1. BN (F-43m), +2.4% uniaxial strain along [001]: non-SCC DFTB (tight binding) (remark: without LO-TO splitting) ω_max(Γ) 849 cm⁻¹; vs observed: unstrained BN (F-43m): highest zone-centre phonon = 1054 cm⁻¹